According to HSE, MoTeSeF in P2/m (1 + 1 superlattice) (remark: doubtful: it includes the strain energy of another functional's geometry) has an enthalpy of formation of -0.61 eV atom⁻¹.
At the GGA-PBEsol level, PbCdAs2 in I-42d shows a V/N of 29.5 Å³ per atom.
According to r²SCAN, PtCoMgSi2 in Amm2 (2 + 2 superlattice) has a ρ_calc of 7.340 g/cc, an average distance from each atom to its closest neighbor of 2.421 angstrom, an a of 16.98 angstrom, a b of 6.678 angstrom, a unit-cell edge length c of 5.339 angstrom and an avg. distance from Pt to its 4 NNs of 2.421 angstrom.
According to LDA, GaPtBaGe2 in I4mm has an electronic DOS in a window of about ±0.4 eV centered on the Fermi energy of 0.349 states/eV per atom.
According to GGA-PBEsol, Bi2TaNbO8 in P2 (1 + 1 superlattice) has a V/N of 13.1 Å³ per atom.
According to BEEF-vdW, CrFeIrPt in Pmm2 (2 + 2 superlattice) (remark: not the ground state) has an electronic DOS in a window of about ±0.4 eV centered on the Fermi energy of 1.279 states/eV per atom, a spin polarization near the Fermi level of 4.91 % and a maximum atom-resolved spin moment of 3.085 Bohr magnetons.
According to HSE06+D3, a sheet of SiP (two layers, turned 180°, P over a hollow) has an EA of 4.35 eV.
According to WC, rock-salt tin telluride in Fm-3m has a calculated electronic band gap of 0.00 eV. In experiments on SnTe (Fm-3m), the band gap is 0.18 eV.
At the MACE-MPA-0 (machine-learned potential) level, ZnRuY2B in P4/mmm shows a V/N of 20.5 Å³ per atom.
At the r2SCAN+D3(BJ) level, a 2D sheet of scandium(III) selenide (two layers, parallel, Se over Se) shows an adhesion energy between the two layers of 0.219 J/m2.
At the OFR2 level, PtPdGe in P63mc shows an electronic DOS in a window of about ±0.4 eV centered on the Fermi energy of 0.334 states/eV per atom.
At the r²SCAN level, Al2Pd4NbTi in P-6m2 (1 + 1 superlattice) shows a V/N of 15.9 Å³ per atom.
According to GGA-PBEsol, ErPS4 in I41/amd has a net spin moment of 0.50 Bohr magnetons per atom.
At the r²SCAN level, Y2Ir2Zn in Immm shows an electronic DOS in a window of about ±0.4 eV centered on the Fermi energy of 0.480 states/eV per atom.
According to optB86b-vdW, PbSnPt10 in Pmmm (1 + 1 superlattice) (remark: doubtful: it includes the strain energy of another functional's geometry) has an enthalpy of formation of -0.11 eV atom⁻¹.
At the LDA level, L12 Ni3Mn shows a V/N of 10.3 Å³ per atom. Measurements on it find a volume of 11.60 Å³/atom (diffraction).
At the HSE level, AuNi4Sc in F-43m shows a calculated electronic band gap of 0.00 eV.
According to TASK, ZnMgSbN3 in Cm (2 + 2 superlattice) has an orientationally averaged effective hole mass (harmonic average) of 0.619 mₑ.
According to r²SCAN, ZrMnZn3Hg in R3m (remark: doubtful) has a V/N of 16.8 Å³ per atom.
According to PET-MAD-S 1.6 (machine-learned potential), Au8PdAgSr2 in P-6m2 (1 + 1 superlattice) has a V/N of 21.2 Å³ per atom.
According to TASK, CuCeSi in P63/mmc has a net spin moment of 0.34 Bohr magnetons per atom. As measured, it has a saturation moment per atom of 0.4 μB (powder, 4.2 K, magnetization to 35 T extrapolated to zero field).
According to HSE, CrMoB in P4/mbm (1 + 1 superlattice) has an electronic DOS in a window of about ±0.4 eV centered on the Fermi energy of 0.477 states/eV per atom.
At the MACE-MPA-0 (machine-learned potential) level, HgAgPd2 in P4/mmm shows a V/N of 17.5 Å³ per atom.
At the r²SCAN level, AlNiRuCo in P4/nmm (1 + 1 superlattice) shows a net spin moment of 0.57 Bohr magnetons per atom.